Calculated properties

r²SCAN+rVV10 predicts that SrTe (space group P63/mmc) has a theoretical band gap Eg of 2.45 eV. In the lab, SrTe (Fm-3m) shows a smallest direct gap of 3.6 eV (optical spectroscopy).

r²SCAN gives NaLi3Mo6Se8 (space group P1) a cell volume per atom of 19.2 Å³/atom.

r²SCAN gives Hf6Hg4C5 (space group P-3m1) a cell volume per atom of 15.9 Å³/atom.

r²SCAN predicts that AcB3O6 (space group C2/c) has a magnetic moment of 0.00 μB/atom.

r²SCAN+rVV10 predicts that Al2SbP (space group I-42d) has an enthalpy of formation of -0.45 eV/atom.

r²SCAN predicts that KNaSr4Ti4Ta2N12 (space group P4/nmm) has a bulk modulus B0 of 112 GPa.

r²SCAN predicts that the (10-10) surface of η-MgZn2 has a surface energy γ of 0.92 J m-2.

r²SCAN+rVV10 predicts that Na3TlCl4 (space group Pm-3m) has a G-modulus of 12 GPa and a modulus of elasticity in tension of 31 GPa.

r²SCAN predicts that the (100) surface of Ti9N10 (space group Cmmm) has a surface energy γ of 1.42 J m-2.

r²SCAN predicts that ThH2S (space group Pmmn) has a magnetic moment of 0.00 μB/atom.

RPBE gives the (100) surface of NiP2 (space group C2/c) a COOH adsorption energy (RPBE) of 0.10 eV, a HCOO adsorption energy (RPBE) of 0.07 eV and a ΔE_COOH* − ΔE_HCOO* calculated with RPBE of 0.03 eV.

r²SCAN gives Cu2Ga (space group R3m) a magnetic moment of 0.00 μB/atom.

HSE06 predicts that TlSr5Zn12O18 (space group Pm) has a theoretical SOC-corrected band gap of 2.34 eV, a theoretical density of 6.34 g cm⁻³ and an energy relative to competing phases of 78 meV/atom.

r²SCAN predicts that Bi2Al8O15 (space group C2/c) has a G-modulus of 110 GPa and a modulus of elasticity in tension of 274 GPa.

r²SCAN gives the (111) surface of Pt2Ga3Ge (space group Pn-3m) a work function Φ of 4.43 eV.

r²SCAN gives MgZr4O9 (space group C2/m) an enthalpy of formation of -3.57 eV/atom.

HSE06 predicts that Sc2W3O12 (space group Pbcn) has a theoretical band gap Eg of 5.77 eV.

r²SCAN gives Sc4Co7Ge (space group P-3m1) a magnetic moment of 0.75 μB/atom.

the study of a defect (r²SCAN, against HSE06's band edges) predicts that Cd on In's site in TlInO2 (space group R-3m) has an energy of formation of the defect with the Fermi energy at the gap centre, in the growth limit that favours it of 0.66 eV.

r²SCAN gives the (100) surface of sinoite (Si2ON2) a surface energy γ of 2.72 J m-2.

HSE06 gives MoSeS (space group Cm) a theoretical smallest direct gap of 1.96 eV and a theoretical SOC-corrected band gap of 1.54 eV. Experimentally, MoSeS (P3m1) has a band gap of 1.96 eV (film, 1 layer, 13 K, scanning tunnelling spectroscopy).

r²SCAN gives ThTcGaH2 (space group Cmcm) a G-modulus of 44 GPa and a modulus of elasticity in tension of 116 GPa.

r²SCAN+rVV10 predicts that CsK7Si8 (space group Pa-3) (nonmagnetic calculation) has a theoretical density of 1.96 g cm⁻³ and a cohesive energy Ec of 2.97 eV/atom.

r²SCAN+rVV10 predicts that TlPa3O8 (space group P63/mmc) has a bulk modulus B0 of 119 GPa.

r²SCAN gives Sc4CuAl7 (space group R-3m) a cell volume per atom of 17.5 Å³/atom.

r²SCAN+D4 predicts that GeBi4Br2 (space group R-3m) has a bulk modulus B0 of 27 GPa.

r²SCAN predicts that Ba2Y2Sc6In4O3 (space group I-4m2) (remark: the magnetic order is undecided) has a magnetic moment of 0.05 μB/atom.

r²SCAN gives interstitial H in antiperovskite Nd3SnN (space group Pm-3m) (remark: 4f moments left out) a binding energy of a single interstitial H atom of -0.02 eV, a ΔV_rel(H_i) of 2.6 Å³ and a ΔM_tot of the cell on adding one H atom of 0.00 Bohr magnetons.

r²SCAN gives Pd2PtAl6 (space group Immm) a bulk modulus B0 of 127 GPa.

r²SCAN+rVV10 predicts that GaC5NH5I3 (space group P-1) has an enthalpy of formation of -0.20 eV/atom.

HSE06 predicts that B2SO6 (space group Ibam) has a theoretical smallest direct gap of 8.81 eV.

r²SCAN+rVV10 gives BiScSe3 (space group Pnma) a bulk modulus B0 of 40 GPa.